crystal	space group	case	experiment	method	remark	result
monoclinic ordered Ge0.5Sn1.5SiN4	C2, no. 5	(001)-plane biaxial strain: +1.5%	-	DFT-PBE	-	orientationally averaged effective hole mass (harmonic average) 1.590 m_0
monoclinic MnPO3	C2/m, no. 12	-	-	rev-vdW-DF2	-	volume per atom 11.9 Å3/atom
AgTaO3	R-3c	+1.5% uniaxial strain along [0001], other dimensions held	-	hybrid DFT (HSE06)	-	calculated energy gap 3.16 eV
orthorhombic ordered GaP0.25As0.75	Amm2, no. 38	ε_biax = +3% in the (001) plane, all other strains zero	GaP0.25As0.75 (alloy, F-43m): band gap 1.72 eV (film, photoluminescence)	PBE0@PBE	-	calculated minimum direct energy gap 1.621 eV
rhombohedral MgGeN2	R3m, no. 160	(0001)-plane biaxial strain: +1.5%	-	DFT-PBEsol	-	(0001) out-of-plane strain -0.585 %
hexagonal Cd2Hf	P6_3/mmc, no. 194	(0001)-plane biaxial strain: -2%	-	DFT-PBEsol	-	(0001) out-of-plane strain 1.529 %
Cd5HgSe6	Cm	+2.4% uniaxial strain along [100], other dimensions held	-	DFT-PBE	-	calculated energy gap 0.28 eV
trigonal ordered Ga0.25Al0.75N	P3m1, no. 156	-	-	DFT-PBEsol	-	frequency of the lowest Γ-point optical mode (negative values denote imaginary frequencies) 129.7 cm-1; direction-averaged optical dielectric constant 4.838
tetragonal AuI	P4_2/ncm, no. 138	(001)-plane biaxial strain: +3%	-	DFT (LDA)	-	E(ε) − E(0) 6.119 meV per atom; average of the two in-plane principal stresses (tension taken as positive) 1.016 GPa
low-temperature 4H-MnSrO3	-	(001)-plane biaxial strain: -1.5%	MnSrO3 (4-layer polytype, C2221): a = 5.444, b = 9.421, c = 9.063 Å (powder, 100 K, combined neutron and synchrotron X-ray Rietveld refinement, on the paper's own axes)	DFT-PBEsol	not the ground state	unit cell dimension a 5.355 Å; cell parameter along the b axis 9.235 Å; c 9.146 Å; mass density 5.597 g/cm^3; average nearest-neighbor distance 1.988 Å; shortest bond length from O to its first coordination sphere 1.843 Å
InLiO	P4/mmm	-	-	DFT-PBEsol	-	frequency of the lowest Γ-point optical mode (negative values denote imaginary frequencies) 82.23 cm-1
monoclinic Cr2Sr2SiO7	P2_1, no. 4	-	-	DFT (r2SCAN)	-	highest spin magnetic moment among all atomic sites 2.810 Bohr magnetons